the study of a defect (r2SCAN, against HSE06's band edges) run on Be3ZnTe4 (I-42m), H interstitial defect finished: defect's formation energy in mid-gap, under the growth that favours it = 1.69 eV
GW (G0W0 from HSE06) run on Li4Ag5CuCd4In10S24 (P-4), start: HSE06 finished: calculated band gap = 1.3 eV
r²SCAN run on Ti2MnO6 (Pnnm) finished: bulk modulus = 235 GPa
revTPSS run on AlB2-type magnesium diboride finished: volume = 10 Å³/atom [lab value: volume 9.68 Å³/atom (diffraction)]
r²SCAN run on alpha-Ta2C (P-3m1) finished: density = 14.99 g/cm³, cohesive energy = 8.54 eV/atom, states at Fermi level = 0.209 per eV per atom [lab value: density 15.1 g/cm³ (298 K); Ta2C (hexagonal): cohesive energy 8.58 eV per atom (atomization energy from thermochemical data at 298 K)]
r²SCAN run on Hf6Sc5N12 (P-3m1), (0001) facet (remark: on (0001), O nearest to Hf, H to N) finished: barrier to splitting gaseous H2O in r2SCAN = 0.09 eV, barrier to splitting adsorbed H2O in r2SCAN = 0.46 eV, transition-state energy for splitting H2O in r2SCAN = 0.09 eV
r²SCAN run on Co4PaTe (R3m) finished: magnetic moment = 0.8 μB/atom
r²SCAN run on In2Zr3N2 (R-3m) finished: volume = 17 Å³/atom